Simulation summary

Calculations on Ga2AlB2Sb5 (R3m) with PBEsol yield a formation energy from the elements of 0.23 eV per atom. Calculations on LaPd5P (P4/mmm) with r2SCAN yield a D(E) averaged from about 0.2 eV below to about 0.2 eV above EF of 0.408 states/eV per atom. With r²SCAN+D3(BJ), we obtain for CuC4N2H4Cl2 (C2/m) a lattice parameter a of 11.86 angstrom, a cell parameter along the b axis of 6.786 angstrom, a c lattice constant of 3.673 angstrom, a crystallographic density Dx of 2.428 g/cm^3, a mean nearest-neighbour (NN) spacing of 1.376 angstrom and a β (conventional cell) of 96.77 °. Experiment gives it a = 11.971, b = 6.849, c = 3.701 Å (single crystal, single-crystal X-ray diffraction, on the paper's own axes). Calculations on Ga2BN2P (Imm2) with LDA (remark: doubtful: it includes the strain energy of another functional's geometry) yield a formation energy from the elements of -0.56 eV per atom.